Computed values

[r²SCAN0+SOC] Pb2GeBr6 in C2/m: calculated electronic band gap = 3.57 eV
[MACE-MPA-0+D3(BJ) (machine-learned potential)] Sn2Ba3(100) in P43212, 13.1-Å-thick slab: surface energy = 0.62 J/m²
[PBEsol] Al3Fe3CuMn in Imm2: net magnetic moment μ = 0.48 μB per atom
[MS0] AlTa2C MAX phase in P63/mmc, cobalt replacing tantalum (Co_Ta), sublattice concentration 1/16: density of electronic states g(E) within roughly 0.4 eV on either side of the Fermi level = 0.384 states/eV per atom
[HSE06] Cd2Hg2ZnS5 in I-4m2: atomic volume = 24.5 Å3/atom
[MACE-MPA-0 (machine-learned potential)] BiMnCa2O6 in C2/m (remark: not the ground state; without LO-TO splitting): highest Γ-point phonon frequency = 652 1/cm
[r2SCAN] Mo2VSe5Te, W substituting for Mo (next to 4 Se and 2 Te) in a sheet, 1 in 6: net μ_spin per cell = 2.998 μ_B, maximum local spin moment = 0.988 μ_B
[HSE06] VLuO3 perovskite(100), 11.1-Å-thick slab: VBM depth below vacuum = 4.91 eV
[r2SCAN] ZnCdGeO4 in I212121, silicon replacing germanium (Si_Ge), sublattice concentration 1/4: calculated largest eigenvalue gap in the neighborhood of the Fermi level = 2.184 eV, calculated HOMO-LUMO gap = 2.184 eV
[TM] ZnPd4Sr2Si3 in P-4m2, gallium replacing silicon (Ga_Si) (5-fold site), Ga doping level: 6.67%: density of electronic states g(E) within roughly 0.4 eV on either side of the Fermi level = 0.512 states/eV per atom
[HSE06] Ni2SiO4 in Fd-3m: calculated largest eigenvalue gap in the neighborhood of the Fermi level = 4.620 eV, calculated HOMO-LUMO gap = 4.620 eV, maximum local spin moment = 1.713 μ_B; vs lab value: Ni2SiO4 (Pnma): ordered moment = 2.03 μB (for Ni, 2 K, neutron powder diffraction)
[HISS] RhZrMg2(100) in I4/mmm, 10.7-Å-thick slab: density of electronic states g(E) within roughly 0.2 eV on either side of the Fermi level = 0.553 states/eV per atom